DFT results

According to GGA-PBEsol, CsCl-type RuAl (ε_biax = +1.5% in the (110) plane) has a V/N of 13.4 A^3/atom. When unstrained RuAl (Pm-3m) is measured, the volume is 13.39 Å³/atom (diffraction).
According to r²SCAN, Ru2InSn [P4/mmm] has a V/N of 16.3 A^3/atom.